Calculated properties

formula	space group	expt.	functional	ion-clamped dielectric constant (r²SCAN)
BaPb3O4	P-3m1, trigonal	-	r²SCAN	4.48
BaAl2O(BO3)2	R32, rhombohedral	electronic permittivity 2.46 (in the basal plane, square of the refractive index at the longest measured wavelength)	r²SCAN	2.40
K3NaSn3Se8	P4/nbm, tetragonal	-	r²SCAN	5.23
Sn4TeSe3	Pm, monoclinic	-	r²SCAN	16.70
alpha-SnSe	Pnma, orthorhombic	electronic permittivity 16 (single crystal, along c, 295 K, far-infrared reflectance)	r²SCAN	14.98
Ca2ZrO4	Pbam	-	r²SCAN	3.83
Mg2InSbN4	Pmn21, orthorhombic	-	r²SCAN	5.46
Ca2BiO2(PO4)	Cmc21, orthorhombic	-	r²SCAN	3.38
Rb2HgSnSe4	I-42m, tetragonal	-	r²SCAN	5.60
HgAsO3	P-31m	-	r²SCAN	4.19
Zn2SnGeN4	Pmn21, orthorhombic	-	r²SCAN	6.28
BaGa2GeS6	P1	-	r²SCAN	5.29